[DFT-PBEsol] Na1 Nb1 S2 (P6₃/mmc), -1.5% uniaxial strain along [0001]: frequency of the lowest Γ-point optical mode (negative values denote imaginary frequencies) = 55.98 1/cm, lattice thermal conductivity at room temperature, averaged over x, y and z = 14.74 W/(m·K), κ_lat ⊥ c at room temperature = 19.45 W/(m·K), lattice thermal conductivity κ_L along c at room temperature = 5.318 W/(m·K), average lattice thermal conductivity of the isotopically pure crystal at room temperature = 14.82 W/(m·K)
[PW91] niobium, -2% uniaxial strain along [110]: calculated E_gap = 0.00 eV; vs lab value: unstrained Nb (Im-3m): band gap = 0 eV (a metal, no gap)
[DFT (LDA)] Ca3 O4 Sr1 (Pm3̄m): energy relative to the composition-weighted average of SrO and CaO in their Fm3̄m forms = 46.95 meV/atom
[MACE-MPA-0 (machine-learned potential)] C1 Nb1 P1 V1 (R3m): bulk modulus B = 184 GPa
[DFT-r2SCAN] Si3 Sn1 (Fmm2), +0.5% biaxial strain in the (001) plane: largest Si–ligand distance in the first coordination shell = 2.630 angstrom, out-of-plane strain ε_⊥ for the (001) orientation = -0.373 %
[GLLB-SC] α-GeTe (R3m), +2% biaxial strain in the (0001) plane, other dimensions held: average electron effective mass = 0.29 m₀
[DFT-PBEsol] CsCl-type CaPd (Pm3̄m): ρ(300 K) = 7.5 micro-ohm cm
[DFT-PBEsol] Ag1 Al1 Ti2 (I4/mmm), on the lattice of Ti2CuAl: average nearest-neighbour interatomic distance = 2.730 angstrom, average Ag-site bond length (12 nearest neighbors) = 2.749 angstrom
[DFT-PBEsol] KScO2 (R-3m): ρ_calc = 3.568 g cm⁻³, average nearest-neighbour interatomic distance = 2.281 angstrom, a = 3.206 angstrom, lattice parameter c = 18.20 angstrom, average Sc-site bond length (6 nearest neighbors) = 2.145 angstrom; vs lab value: density = 3.46 g/cm³ (α-NaFeO2 type, powder), a = 3.22, c = 18.3 Å (α-NaFeO2 type, powder)
[LAK] CaGaSnH (P3m1): volume = 21.4 Å³/atom; vs lab value: volume = 20.68 Å³/atom (diffraction)
[DFT-PBEsol] Pt5GaP (P4/mmm): bulk modulus B = 247 GPa
[HSE06@PBE] N2 Sr2 Zn1 (I4/mmm): calculated E_gap = 1.75 eV
[DFT-PBE] calcite-type scandium borate (R3̄c): volume = 10.3 Å³/atom; vs lab value: volume = 9.93 Å³/atom (diffraction)
[GFN1-xTB (tight binding)] zinc-blende silicon carbide, +1% uniaxial strain along [110]: calculated E_gap = 1.88 eV; vs lab value: unstrained SiC (β, sphalerite, F-43m): band gap = 2.3 eV (298 K)
[DFT-PBEsol] c-boron nitride: bulk modulus B = 386 GPa; vs lab value: bulk modulus = 400 GPa (zinc blende, 300 K, adiabatic, derived from elastic constants)
[DFT-HSE06] PbAg2S2 (P-3m1) (remark: doubtful: the step to a band edge, which was taken from another method's bands, may not hold here): calculated direct band gap = 1.102 eV
[DFT-r2SCAN] TiMo (Cmmm): DOS near E_F (about ±0.2 eV) = 1.103 states/eV per atom, avg. Fermi velocity v_F = 4.659 10⁵ m/s, direction-averaged Drude plasma frequency = 6.963 eV, orientation-averaged ρλ product = 5.716 10⁻¹⁶ Ω m²
[DFT-PBEsol] Cu2 La1 (P6/mmm), +0.8% uniaxial strain along [0001]: mean transverse normal strain = -0.210 %
[DFT-PBEsol] cubic titanium carbide: DOS near E_F (about ±0.4 eV) = 0.160 states/eV per atom, isotropic shear modulus μ (Hill approximation) = 190.3 GPa, Young's modulus (Voigt–Reuss–Hill average) = 461.2 GPa, elastic stiffness coefficient c11 = 551.7 GPa, elastic stiffness coefficient c12 = 124.0 GPa, elastic stiffness coefficient c44 = 176.1 GPa; vs lab value: shear modulus = 182 GPa (isotropic average of measured elastic constants), Young's modulus = 460 GPa (cubic, ceramic, approximate), C11 = 500 GPa (cubic, single crystal, 298 K), C12 = 113 GPa (cubic, single crystal, 298 K), C44 = 175 GPa (cubic, single crystal, 298 K)
[DFT-PBEsol] CsCl-type OsAl: bulk modulus B = 256 GPa
[DFT-PBE] ScAlN2 (P-4m2), +0.75% biaxial strain in the (100) plane: directionally averaged hole effective mass (harmonic mean) = 1.936 m₀, strain energy = 1.442 meV/atom, mean biaxial stress (tension positive) = 2.381 GPa
[DFT-PBEsol] N2 Sc1 Y1 (P3m1): bulk modulus B = 141 GPa
[DFT-PBEsol] purple gold (AuAl₂) (remark: without LO-TO splitting): highest-frequency Γ mode without LO–TO splitting = 265 1/cm
[PET-OMat-S (machine-learned potential)] titanium orthosilicate (I4̄m2): bulk modulus B = 203 GPa
[DFT-PBEsol] SrWS4 (I41/a): calculated E_gap = 1.09 eV
[SevenNet-l3i5+D3(BJ) (machine-learned potential)] Janus SnSSe, +2% biaxial strain in the (0001) plane: strain energy = 6.747 meV/atom, mean biaxial stress (tension positive) = 2.097 GPa
[DFT-PBE] rock-salt hafnium carbide (Fm3̄m): bulk modulus B = 241 GPa; vs lab value: bulk modulus = 241 GPa (298 K)
[DFT-PBEsol] B1 Lu1 S3 (R3̄c): formation energy per atom = -1.14 eV/atom
[DFT-PBEsol] As2 Ca1 Zn2 (P3̄m1), at 6 GPa: ΔV/V = -7.575 %
[SevenNet-l3i5 (machine-learned potential)] C1 N2 Nb2 V1 (P6̄m2): formation energy per atom = -0.62 eV/atom
[DFT-PBEsol] Si7 Sn1 (P3m1), on the lattice of GeSi7: average nearest-neighbour interatomic distance = 2.336 angstrom, average Sn-site bond length (4 nearest neighbors) = 2.483 angstrom
[DFT-PBEsol] L10 PdAu: isotropic shear modulus μ (Hill approximation) = 52.04 GPa, Young's modulus (Voigt–Reuss–Hill average) = 143.2 GPa, highest zone-center phonon frequency of the computed cell = 196.3 1/cm, enthalpy of mixing ΔH_mix with respect to pure Fm3̄m palladium and Fm3̄m gold = -77.24 meV/atom, Poisson's ratio (Voigt–Reuss–Hill average) = 0.376, longitudinal acoustic velocity (polycrystalline average) = 4.044 km/s